Computed values

Calculations on OsV₆Nb (Pm-3) with r²SCAN yield a calculated band gap of 0.00 eV.
With r2SCAN+D4, we obtain for SeBr₃Cl (I-43m) a calculated band gap of 2.42 eV.
With r2SCAN+U, we obtain for Mn2CrTaO6 (R3) a calculated band gap of 2.77 eV.
With HSE, we obtain for CsYC₂N₄ (R-3m) a calculated band gap of 4.04 eV.
Calculations on K₃SbO₄ (Pmn2₁) with r²SCAN yield a calculated band gap of 3.32 eV.
Calculations on LiSc2Ge (Fm-3m) with BEEF-vdW yield a calculated band gap of 0.00 eV.
Calculations on Li2NiIO6 (P1) with r2SCAN+U yield a calculated band gap of 0.90 eV.
With r2SCAN+rVV10, we obtain for MoBaO₃Cl₂ (P1) a calculated band gap of 3.42 eV.
Calculations on YLiS₂ (Pnma) with HSE yield a calculated band gap of 3.21 eV.
With HSE, we obtain for CdTlO₂Cl (C2/m) a calculated band gap of 1.62 eV.
With HSE, we obtain for ZrLa₂CaO₆ (Ibca) a calculated band gap of 4.32 eV.
When NaBiS2 (alloy, Fm-3m) is measured, the band gap is 1.4 eV (nanostructure, optical absorption). With evGW0, we obtain for sodium bismuth sulfide (I4₁/amd) a calculated band gap of 1.36 eV.
With r2SCANh, we obtain for ZnMgPo₂ (I-42d) a calculated band gap of 1.38 eV.
Calculations on CaKP (P4/nmm) with HSE yield a calculated band gap of 2.39 eV.
With DD-RSH-CAM with spin-orbit coupling, we obtain for SrAlGeH (P3m1) a calculated band gap of 1.13 eV.
Calculations on NaAu3Tl2As2 (R3m) (no spin) with r2SCAN+rVV10 yield a calculated band gap of 0.14 eV.
With r2SCAN0, we obtain for strontium hexafluorosilicate (Fm-3m) a calculated band gap of 10.63 eV.
In experiments on ZnSc2S4 (Fd-3m), the band gap is 2.1 eV (spinel). With HSE, we obtain for ZnSc2S4 (Fd-3m) a calculated band gap of 1.57 eV.
With r2SCAN+rVV10, we obtain for Rb3Pt2Sc3S10 (Cm) a calculated band gap of 1.57 eV.
Calculations on Mo₃B₄ (Immm) with r²SCAN yield a calculated band gap of 0.00 eV.
With r²SCAN, we obtain for AlMgSiN₃ (Cc) a calculated band gap of 4.75 eV.
With HSE, we obtain for K2InAlS4 (I-4) a calculated band gap of 3.73 eV.
With HSE, we obtain for beryllium sulfate (Cc) a calculated band gap of 8.90 eV.
With HSE, we obtain for Ga₂Ca₃As₄ (C2/c) a calculated band gap of 1.23 eV.
With GGA-PBE, we obtain for HfPbS₃ (Pnma) a calculated band gap of 1.48 eV.
Calculations on TcMnBr₆ (P312) with r2SCAN+U yield a calculated band gap of 1.49 eV.
With r2SCAN+rVV10, we obtain for AuAg₃O₂ (R-3m) a calculated band gap of 0.66 eV.
Calculations on Bi2ScO4Br (P4/mmm) with r²SCAN yield a calculated band gap of 2.08 eV.
Calculations on Ba2In6Se11 (P1) with r2SCAN+rVV10 yield a calculated band gap of 1.51 eV.
Calculations on Al₂AgLiS₄ (Pc) (start: r²SCAN) with GW (G0W0@r2SCAN) yield a calculated band gap of 4.51 eV.
With HSE, we obtain for Pd3Si4Br22 (P-1) a calculated band gap of 2.40 eV.
With HSE, we obtain for AuTlS (Cmcm) a calculated band gap of 1.05 eV.